NbTaLi₂O₆ in Fm3̄m, at 7.5 GPa; MACE-MPA-0 (machine-learned potential); volume 12.1 Å³ per atom
Ge₂SbScTe₅ in P3m1; DFT-LDA; volume 27.2 Å³ per atom
Sb in Pm-3m, at 1.5 GPa; PET-MAD-S 1.6 (machine-learned potential); volume 28.5 Å³ per atom; vs experiment: Sb (Pm-3m) at ambient pressure: volume = 31.55 Å³/atom (diffraction)
germanium in Ia3̄; GFN1-xTB (tight binding); volume 22.6 Å³ per atom; vs experiment: Ge (Fd-3m): volume = 22.64 Å³/atom (298 K, diffraction)
diniobium carbide in Pnma; MACE-MPA-0 (machine-learned potential); volume 14.0 Å³ per atom
MoHfS₅ in I4mm, at 3 GPa; GGA-PBE; volume 32.8 Å³ per atom
ordered Si₀.₅Ge₀.₅ in Cm, +0.8% (010) biaxial strain; GFN1-xTB (tight binding); volume 23.3 Å³ per atom
Au5Sb in R32; PW91; volume 19.0 Å³ per atom
Pt4Zn3Si3 in P2/m; PET-OMAD-S (machine-learned potential); volume 15.4 Å³ per atom
Al₃CuRu₄Nb₂ in Amm2; GGA-PBEsol; volume 14.1 Å³ per atom
LiNbO3-type FeTiO₃; PET-OMat-S (machine-learned potential); volume 10.9 Å³ per atom; vs experiment: FeTiO3 (R-3): volume = 10.53 Å³/atom (diffraction)
wurtzite ZnTe in P63mc; DFT-LDA; volume 26.7 Å³ per atom; vs experiment: volume = 27.59 Å³/atom (diffraction)
BiAlO3 in R3m, -0.75% uniaxial strain along [11-20]; GGA-PBE; volume 11.5 Å³ per atom
HfGeSi₂O₈ in P222₁; r²SCAN; volume 10.3 Å³ per atom
RuZrN₂ in P4/mmm; MACE-MPA-0 (machine-learned potential); volume 11.1 Å³ per atom
Pb₅SSe₂Te₂ in R3m, -1.2% (0001) biaxial strain; GFN1-xTB (tight binding); volume 26.9 Å³ per atom